Simulation summary

Q: What does GW (G₀W₀@PBEsol) give for the point defect O_i× in Ga2 In1 P3 (P2) (24-atom cell)?
A: The calculated maximum gap around the Fermi energy is 1.894 eV and the calculated energy separation between the highest filled and lowest empty states is 1.894 eV.

Task: estimate the DFT-PBEsol result for the point defect P_N (site 1 of 3) in a sheet of copper(II) tetracyanoborate (1 in 8).
Answer: total magnetization of the cell 1 μB and maximum site-projected spin moment 0.679 μB

Q: What does DFT-PBEsol give for the (100) surface of Ga3N2P (Imm2) (10.2 Å film)?
A: The electron affinity (EA) is 4.04 eV.

Q: What does N12-SX give for the (010) surface plane of H1 La2 Li1 O3 (Immm) (9.3 Å film)?
A: The calculated Eg (direct) is 2.925 eV.

Task: estimate the DFT-PBEsol result for the (100) surface of Zr4PtGa (I422) (13.3 Å film).
Answer: calculated band gap 0.00 eV

Q: What does rVV10 give for the point defect Nb_Hf (site 2 of 3) in ordered Hf0.75Zr0.25S1.75Se0.25 (Pm) (1 in 6) (remark: doubtful)?
A: The total magnetization of the cell is 1 μB and the maximum site-projected spin moment is 0.558 μB.

Q: What does DFT-PBEsol give for the point defect Sn_Al in Al1 Fe2 Ta1 (P4/mmm) (1 in 8)?
A: The ΔE_sub is 1.38 eV.

Q: What does rVV10 give for a sheet of Ge2Sb4STe7 (Pm) (2 layers) (remark: doubtful)?
A: The workfunction is 5.70 eV.

Task: estimate the r2SCAN+D3(BJ)-ATM result for the point defect V_Cu× in Ag1 Cu1 Ge1 Hg1 Se4 (I-4) (32-atom cell, from the pure elements).
Answer: formation enthalpy 0.52 eV

Q: What does rVV10 give for FePbO3 (R-3)?
A: The DOS within ~0.4 eV of EF is 0.525 states/eV per atom, the electron spin polarization in an energy window around EF is -97.34 % and the maximum site-projected spin moment is 1.567 μB.
As measured, FePbO3 (charge-ordered orthorhombic perovskite superstructure, Cmcm) has an ordered moment of 3.8 μB (for Fe, 2 K, neutron powder diffraction).

Task: estimate the TM result for the point defect Sb_Ta in C15 TaV2 (Fd-3m) (1 in 8).
Answer: DOS within ~0.4 eV of EF 1.215 states/eV per atom

Q: What does HSEsol give for a thin film exposing the (100) face of Ge1 Rh2 (about 11 Å thick, with Au for the outermost Rh)?
A: The calculated band gap is 0.00 eV.